diamond-cubic Ge in Fd-3m, No. 227 by WC -> near-Fermi-level density of states (DOS, window half-width ≈ 0.4 eV) 0.041 states/eV per atom, G_VRH 46.41 GPa, modulus of elasticity (Hill average) 113.5 GPa, C11 114.1 GPa, C12 45.09 GPa, C44 56.61 GPa; vs experiment: shear modulus 54.5 GPa (isotropic aggregate from single-crystal data), Young's modulus 128 GPa, C11 128.5 GPa, C12 48.23 GPa (single crystal, 298 K), C44 67 GPa (cubic, single crystal, 298 K, adiabatic)